Simulation summary

tetragonal K2CdGeO4 (I-4), In at the Ge position (In_Ge), 1/4 substitution by HSE06 => calculated width of the largest electronic gap close to EF 2.800 eV, calculated energy of the lowest unoccupied state relative to the highest occupied state 0.703 eV, total magnetic moment per cell 1 Bohr magnetons, maximum site-projected spin moment 0.216 Bohr magnetons
tetragonal MgPb2S2Se (I4/mmm), Sb at the Se position (Sb_Se), 1/5 substitution by HSE06 (remark: doubtful: the cells may be in different spin or electronic states, so their differences needn't come from the stated change) => calculated width of the largest electronic gap close to EF 0.834 eV
delafossite silver indium oxide, Lu at the In position (Lu_In), 1/7 substitution by DSH => calculated width of the largest electronic gap close to EF 2.595 eV, calculated energy of the lowest unoccupied state relative to the highest occupied state 2.595 eV [experimental value: undoped AgInO2 (3-layer polytype, R-3m): band gap = 2.1 eV (powder, diffuse reflectance)]
chalcopyrite cadmium germanium diarsenide (I-42d), Ir at the Ge position (Ir_Ge), 1/8 substitution by HLE17 => calculated width of the largest electronic gap close to EF 0.270 eV, calculated energy of the lowest unoccupied state relative to the highest occupied state 0.000 eV [experimental value: undoped CdGeAs2 (chalcopyrite, I-42d): band gap = 0.53 eV (298 K)]
monoclinic MgCd5S2Te4 (Cm), neutral vacancy on the S sublattice (V_S) (next to 2 Cd and 2 Mg), supercell of 24 atoms by GW (G₀W₀@r2SCAN) => calculated width of the largest electronic gap close to EF 1.488 eV, calculated energy of the lowest unoccupied state relative to the highest occupied state 1.488 eV
scheelite-type calcium molybdenum oxide, As at the O position (As_O), 1/16 substitution by HSE12s (remark: doubtful) => calculated width of the largest electronic gap close to EF 1.304 eV [experimental value: undoped CaMoO4 (I41/a): band gap = 4.76 eV (single crystal, optical absorption edge)]
rhombohedral IrTe6I3 (R-3c), Fe at the Ir position (Fe_Ir), 1/4 substitution by rev-vdW-DF2 (remark: doubtful) => calculated width of the largest electronic gap close to EF 0.431 eV
zinc aluminate spinel (Fd-3m), Sn at the Zn position (Sn_Zn), 1/8 substitution by r2SCAN+rVV10 => calculated width of the largest electronic gap close to EF 2.863 eV, calculated energy of the lowest unoccupied state relative to the highest occupied state 1.986 eV
RbCO2 (Pbam), S substituting for O (site 1 of 2), 1 in 16 by LDA => calculated width of the largest electronic gap close to EF 2.268 eV, calculated energy of the lowest unoccupied state relative to the highest occupied state 2.268 eV
wurtzite cadmium(II) telluride by vdW-DF3-opt1 => calculated width of the largest electronic gap close to EF 0.590 eV, calculated energy of the lowest unoccupied state relative to the highest occupied state 0.590 eV [experimental value: CdTe (P63mc): band gap = 1.47 eV (film, UV-Vis absorption)]
Li2MgGeTe4 (I-4) by r2SCAN => calculated width of the largest electronic gap close to EF 1.454 eV, calculated energy of the lowest unoccupied state relative to the highest occupied state 1.454 eV
Ga3AlPSb3 (Pmm2) by HSE06 => calculated width of the largest electronic gap close to EF 0.814 eV, calculated energy of the lowest unoccupied state relative to the highest occupied state 0.814 eV
γ-gallium monoselenide (R3m) by HSE06+D3(BJ) => calculated width of the largest electronic gap close to EF 1.855 eV, calculated energy of the lowest unoccupied state relative to the highest occupied state 1.855 eV [experimental value: band gap = 2.1 eV (Photoluminescence)]
orthorhombic Ga2STe2 (Imm2), neutral Ga antisite on the Te site (Ga_Te), supercell of 35 atoms by r2SCAN => calculated width of the largest electronic gap close to EF 1.257 eV, calculated energy of the lowest unoccupied state relative to the highest occupied state 0.000 eV
tetragonal potassium metaniobate, Pb at the K position (Pb_K), 1/8 substitution by rev-vdW-DF2 => calculated width of the largest electronic gap close to EF 1.675 eV, calculated energy of the lowest unoccupied state relative to the highest occupied state 0.000 eV
monoclinic PbZrO3 (lead(II) zirconate) (P21/c), N at the O position (N_O) (next to 3 Zr), 1/24 substitution by PBE0-1/3 (remark: doubtful) => calculated width of the largest electronic gap close to EF 3.714 eV
NaPS3 (P21/m), Se substituting for S (site 1 of 5), 1 in 24 by PBEsol => calculated width of the largest electronic gap close to EF 1.888 eV, calculated energy of the lowest unoccupied state relative to the highest occupied state 1.888 eV
corundum-type diindium trioxide by HSE06 => calculated width of the largest electronic gap close to EF 2.779 eV, calculated energy of the lowest unoccupied state relative to the highest occupied state 2.779 eV [experimental value: optical gap = 3.7 eV (corundum (α))]
orthorhombic intermetallic Sr5Sn3 (Fmmm), neutral interstitial Sn (Sn_i), supercell of 32 atoms by r2SCANh (remark: doubtful) => calculated width of the largest electronic gap close to EF 0.233 eV, calculated energy of the lowest unoccupied state relative to the highest occupied state 0.233 eV
wurtz-stannite Ag2CdSnS4 by HSE06 => calculated width of the largest electronic gap close to EF 1.435 eV, calculated energy of the lowest unoccupied state relative to the highest occupied state 1.435 eV
chalcopyrite ZnSiAs2 (I-42d), Nb substituting for Zn, 1 in 10 by HSE06 => calculated width of the largest electronic gap close to EF 0.606 eV, calculated energy of the lowest unoccupied state relative to the highest occupied state 0.606 eV, total magnetic moment per cell 1 Bohr magnetons, maximum site-projected spin moment 0.641 Bohr magnetons [experimental value: undoped ZnSiAs2 (chalcopyrite, I-42d): band gap = 1.7 eV (298 K)]
M'-type yttrium orthotantalate, Sc at the Y position (Sc_Y), 1/4 substitution by r2SCAN+D3(BJ)-ATM => calculated width of the largest electronic gap close to EF 4.575 eV, calculated energy of the lowest unoccupied state relative to the highest occupied state 4.575 eV [experimental value: YTaO4 (P2/c): optical gap = 5.1 eV (at an unstated temperature, from absorption and luminescence, on a powder)]
Cs2Ag2ZrS3Se (P1), neutral Zr-on-Ag antisite (site 2 of 2), 36-atom cell by r2SCAN => calculated width of the largest electronic gap close to EF 1.448 eV, calculated energy of the lowest unoccupied state relative to the highest occupied state 0.562 eV
tetragonal NaGaO2 (sodium metagallate) (I-42d), Li at the Na position (Li_Na), 1/8 substitution by r2SCAN => calculated width of the largest electronic gap close to EF 3.452 eV, calculated energy of the lowest unoccupied state relative to the highest occupied state 3.452 eV
trigonal RbAg3Te2 (rubidium silver telluride) (P-3m1), neutral vacancy on the Rb sublattice (V_Rb), supercell of 36 atoms by HSE06 => calculated width of the largest electronic gap close to EF 2.364 eV, calculated energy of the lowest unoccupied state relative to the highest occupied state 0.000 eV
langasite-type Ca3Ga3Si2TaO14 by r2SCAN+SOC => calculated width of the largest electronic gap close to EF 4.745 eV, calculated energy of the lowest unoccupied state relative to the highest occupied state 4.745 eV
InGa4As5 (I-4m2), Te substituting for As (site 2 of 3), 1 in 15 by HSE06 => calculated width of the largest electronic gap close to EF 0.765 eV, calculated energy of the lowest unoccupied state relative to the highest occupied state 0.000 eV [experimental value: Ga0.8In0.2As (alloy, F-43m): band gap = 1.13 eV (film, 300 K, direct, epitaxial single crystal on (100) GaAs, n = 1e17 to 1e18 cm-3, electroreflectance)]
tetragonal Li2InGaS4 (lithium indium gallium sulfide) (I-4), Ge at the In position (Ge_In), 1/4 substitution by M06-2X (remark: doubtful: the run may have ended in a false, metastable or unconverged electronic or spin state) => calculated width of the largest electronic gap close to EF 2.561 eV, calculated energy of the lowest unoccupied state relative to the highest occupied state 0.000 eV, total magnetic moment per cell 0.500 Bohr magnetons, maximum site-projected spin moment 0.129 Bohr magnetons
YScGe2O7 (C2), neutral Ge vacancy, 33-atom cell by HSE06 => calculated width of the largest electronic gap close to EF 2.461 eV, calculated energy of the lowest unoccupied state relative to the highest occupied state 2.461 eV, total magnetic moment per cell 4 Bohr magnetons, maximum site-projected spin moment 0.900 Bohr magnetons
triclinic RhSi3As2 (P1) by evGW0@r2SCAN (remark: doubtful) => calculated width of the largest electronic gap close to EF 1.033 eV, calculated energy of the lowest unoccupied state relative to the highest occupied state 1.033 eV
triclinic Bi2Sb4STe8 (P1), In at the Bi position (In_Bi) (next to 2 S and 4 Te), 1/4 substitution by OFR2 => calculated width of the largest electronic gap close to EF 0.468 eV, calculated energy of the lowest unoccupied state relative to the highest occupied state 0.468 eV
orthorhombic magnesium germanium nitride (Pna21), Mn at the Ge position (Mn_Ge), 1/8 substitution by DD-r2SCANH (remark: doubtful) => calculated width of the largest electronic gap close to EF 2.377 eV [experimental value: MgGeN2 (Pna21): band gap = 4.28 eV (film, optical transmittance)]